[revTPSS] chalcopyrite copper aluminum ditelluride, -1.2% uniaxial deformation along [110]: theoretical E_gap = 1.28 eV [measured: unstrained CuAlTe2 (I-42d): band gap 2.06 eV]
[HSE06@PBE] orthorhombic InGaP₂ in Pmn2₁, +1.5% shear, axes [001] and [100]: theoretical E_gap = 1.72 eV [measured: unstrained Ga0.5In0.5P (alloy, F-43m): band gap 1.98 eV]